Ca2Au2Mg3ZnGa2 (C2)
functional: r²SCAN
average bond length from Zn to its 8 closest atoms: 2.840 Å
average bond length from Mg to its 8 closest atoms: 2.888 Å

Hf2TiRh2NiAl3 (Amm2), Pb substituting for Al (10-fold site), 1 out of 9
functional: HSE06
density of states within about 0.4 eV of the Fermi energy: 0.240 states/eV per atom

Sm-type Li(0001) surface, 22.3-Å-thick slab
functional: r2SCAN+D4
electron work function: 3.3 eV
experiment: Li (bcc, Im-3m): work function = 2.93 eV (298 K)

CoPd6Sb (P4/mmm)
functional: r²SCAN
total magnetic moment per atom: 0.4 μ_B/atom

Mo3Ru5 (P-6m2)
functional: r²SCAN
density of states within about 0.4 eV of the Fermi energy: 0.913 states/eV per atom

Ca2CuO2Cl2(100) surface (I4/mmm), 5.7-Å-thick slab
functional: r²SCAN
surface formation energy: 1.0 J/m^2

Ga2SiS(110) surface (I-42d), 11.7-Å-thick slab
functional: r2SCAN+D3(BJ)-ATM
E_vac − E_CBM: 4.1 eV

La2IrO5 (I-4), S substituting for O (next to 1 Ir), 1 out of 20
functional: PBEsol
remark: doubtful: the cell isn't fully relaxed
density of states within about 0.4 eV of the Fermi energy: 0.420 states/eV per atom
spin polarization P close to the Fermi level: 2.50 %
net spin magnetization integrated over the cell: 0.223 μ_B
highest spin magnetic moment among all atomic sites: 0.692 μ_B

Bi2Se3 (P21/m)
functional: HSE06
separation of the closest pair of atoms: 2.810 Å

TiNiSi4 (C2/m), neutral Ni on the Ti site, 36-atom cell, μ_i = μ_i(pure element)
functional: r²SCAN
formation energy E_f: 2.1 eV

HgZn4S5 (I-4), neutral Zn interstitial, 40-atom cell
functional: GW (G₀W₀@HSE06)
remark: doubtful
calculated maximum gap around the Fermi energy: 1.825 eV

Mg5ZnO6 (P-4m2)
functional: r²SCAN
calculated maximum gap around the Fermi energy: 2.820 eV
calculated energy separation between the highest filled and lowest empty states: 2.820 eV

RbSnCl2I (P21/m)
functional: HSE06
cell volume per atom: 39 A^3/atom

BiNbO4 (P-1), Ir substituting for Nb (site 1 of 2), 1 out of 4
functional: HSE06
calculated maximum gap around the Fermi energy: 1.548 eV
calculated energy separation between the highest filled and lowest empty states: 1.548 eV
net spin magnetization integrated over the cell: 2 μ_B
highest spin magnetic moment among all atomic sites: 0.838 μ_B
experiment: BiNbO4 (P-1): optical gap = 3.36 eV (at an unstated temperature, by diffuse reflectance, on a polycrystal)

Sc6Cu5Zn (Cmmm), Hf substituting for Sc (next to 7 Cu, 6 Sc and 1 Zn), 1 out of 18
functional: PBEsol
density of states within about 0.4 eV of the Fermi energy: 0.878 states/eV per atom

Pb4SnSSe4 (C2/m), (010) surface, 4.3 Å film
functional: optB88-vdW
E_vac − E_CBM: 3.3 eV

Cu2Al3 (P-3m1)
functional: OFR2
density of states within about 0.4 eV of the Fermi energy: 0.252 states/eV per atom

TiNbGe2Si2(100) surface (C2), 4.3-Å-thick slab
functional: r²SCAN
surface formation energy: 1.5 J/m^2

IrPtSn4 (P4/mmm), Ni substituting for Ir, 1 out of 4
functional: PBEsol
substitution energy: 0.5 eV

Rh3Pd(110) surface (P4/mmm), 5.7-Å-thick slab
functional: r2SCAN+SOC
electron work function: 4.9 eV

Y2IrIn (P4/mmm)
functional: r2SCAN-L
density of states within about 0.4 eV of the Fermi energy: 0.558 states/eV per atom

Y5Ru2Ga (Fmmm), Cd substituting for Ga, 1 in 4
functional: HSE12s
density of states within about 0.4 eV of the Fermi energy: 0.609 states/eV per atom

Ga3Al2P4Sb (Cm), Mg substituting for Al (next to 4 P), 1 out of 6
functional: HSE06
remark: doubtful: it includes the strain energy of another functional's geometry
substitution energy: 0.7 eV

Ba2LaTaO6 (R-3), Li substituting for Ta, 1 out of 4
functional: WC
remark: doubtful: it includes the strain energy of another functional's geometry
substitution energy: 12.6 eV